Simulation summary

formula  symmetry  case  method  remark  result  expt.
LuAuSSe  R3̄m  -  TASK  -  theoretical band gap 1.6 eV  -
Ba2IrAuN  P4/mmm  -  DFT-LDA  without LO-TO splitting  highest Γ-point phonon frequency 893 cm⁻¹  -
NbZrCGe  P6̄m2  -  DFT (PBEsol)  -  density of electronic states g(E) within roughly 0.2 eV on either side of the Fermi level 0.571 states/eV per atom; Voigt–Reuss–Hill shear modulus 71.48 GPa; polycrystalline Young's modulus (Hill) 189.7 GPa; elastic constant C11 234.3 GPa; elastic constant C12 154.3 GPa; elastic constant C13 150.6 GPa  -
SnGe₄Se₄Te  R3m  -  SevenNet-l3i5 (machine-learned potential)  -  lowest q = 0 optical phonon frequency ν_opt (minus sign if imaginary) 28.05 cm⁻¹  -
FeCoSn2Si2  C2  -  DFT (PBEsol)  doubtful: the cell and its end members may not have kept one structure  enthalpy of mixing ΔH_mix from the I422 end members FeCoSn₄ and FeCoSi₄ 150.0 meV/atom  -
InAl₄P₃As₂  Imm2  -1.2% biaxial strain parallel to (001)  GFN1-xTB (tight binding)  -  strain energy per atom 1.809 meV/atom; mean in-plane normal stress in the tension-positive convention -1.104 GPa  -
GaB2NAs2  P3m1  -  r2SCAN meta-GGA  without LO-TO splitting  highest Γ-point phonon frequency 901 cm⁻¹  -
TlNiF₆  R3̄  -  r²SCAN+rVV10  -  average volume per atom 12 Å3/atom  -
B2 LaAg  -  -  DFT (PBEsol)  without LO-TO splitting  highest Γ-point phonon frequency 103 cm⁻¹  -
VRe  Pm3̄m  -  DFT-LDA  -  average volume per atom 13 Å3/atom  -
spinel MgSc₂Se₄  Fd3̄m  -  DFT (PBEsol)  -  heat of formation -1.6 eV per atom  -
delafossite CuAlO₂  R3̄m  -  AFQMC  -  E_coh per atom 5.529 eV per atom  -
Au2ZnGeTe2Se2  P1  -  PET-MAD-S 1.6 (machine-learned potential)  -  Voigt–Reuss–Hill shear modulus 10.60 GPa; polycrystalline Young's modulus (Hill) 27.20 GPa; VRH Poisson's ratio 0.283; longitudinal sound velocity vl (polycrystalline) 2.214 km/s; vt (polycrystal) 1.219 km/s; Debye temperature derived from elastic moduli 134.0 K  -
W2InSi3  P4mm  -  PET-OMat-S (machine-learned potential)  -  elastic constant C44 121.8 GPa; VRH Poisson's ratio 0.217; longitudinal sound velocity vl (polycrystalline) 5.444 km/s; vt (polycrystal) 3.273 km/s; Debye temperature derived from elastic moduli 433.0 K  -
CsRbCaH₄  I4mm  applied [100]–[001] shear of +1.5%  DFT (PBEsol)  -  theoretical lowest direct bandgap 2.895 eV  -
monoclinic NiWO₄  -  -  BEEF-vdW  not the ground state  largest atomic spin magnetic moment 1.577 Bohr magnetons  ordered moment 2.25 μB (for Ni, by neutron diffraction, on a single crystal)
Cs₂Ag₂HfSeS₃  P1  -  r2SCAN meta-GGA  doubtful  hole conductivity effective mass (directional harmonic mean) 0.889 m_0  -
ScZr4TaSi4  P4/m  -  r²SCAN+SOC  -  density of electronic states g(E) within roughly 0.2 eV on either side of the Fermi level 0.733 states/eV per atom  -
Mn2B  I4/mcm  +2% biaxial strain in the (100) plane  r2SCAN meta-GGA  -  average volume per atom 9 Å3/atom  unstrained Mn2B (I4/mcm): volume 9.29 Å³/atom (diffraction)
BeZnTe₂  P4̄m2  ε_[001] = +1.5%, uniaxial  HSE06 hybrid DFT  -  theoretical band gap 2.5 eV  -
Fe₂CoPb  F4̄3m  -  PET-OMat-S (machine-learned potential)  -  bulk elastic modulus 116 GPa  -
wurtzite BAs  -  under 12 GPa  GFN1-xTB (tight binding)  -  theoretical band gap 1.7 eV  BAs (cubic (zinc blende), F-43m) at ambient pressure: band gap 1.82 eV (single crystal, 300 K, UV-visible absorption)
RuSi  Pnma  -  MS-B86bl  doubtful: it includes the strain energy of another functional's geometry  heat of formation -0.5 eV per atom  RuSi (phase not stated): formation enthalpy -0.345 eV/atom (298 K)
In₂Al₂N₃P  Cm  +1.5% strain along the [001] axis, no transverse cell relaxation  PET-OMat-S+D3(BJ) (machine-learned potential)  -  strain energy per atom 2.094 meV/atom; tension-positive uniaxial stress 2.982 GPa  -
BaMgCuAs₂  I4̄m2  -  PET-OMAD-S (machine-learned potential)  -  Voigt–Reuss–Hill shear modulus 29.36 GPa; polycrystalline Young's modulus (Hill) 74.29 GPa; elastic constant C11 106.1 GPa; elastic constant C12 25.05 GPa; elastic constant C13 36.95 GPa; elastic constant C33 69.31 GPa  -
1T-MoTe2  P-3m1  on the lattice of VTe2  HSE06 hybrid DFT  -  density of electronic states g(E) within roughly 0.2 eV on either side of the Fermi level 0.331 states/eV per atom; mean carrier speed at the Fermi energy 2.628 10⁵ m/s  -
InGa₃PAs₃  R3m  ε_[11̄00] = +2%, uniaxial  DFT (PBEsol)  -  theoretical band gap 0.0 eV  -
AlB2-type ZrB₂  -  +1% biaxial strain parallel to (101̄0)  DFT (PBEsol)  -  theoretical band gap 0.0 eV  -
K3Na6As2P  Immm  -  PBEsol+D3  -  theoretical band gap 0.6 eV  -
Ag₂CdSnS₂Se₂  Fmm2  -  r2SCAN meta-GGA  -  heat of formation -0.4 eV per atom  -
HfTa₃P₂  I4mm  -  r²SCAN+SOC  -  average volume per atom 16 Å3/atom  -
SrLaAgAl  F4̄3m  -  WC  -  heat of formation -0.2 eV per atom  -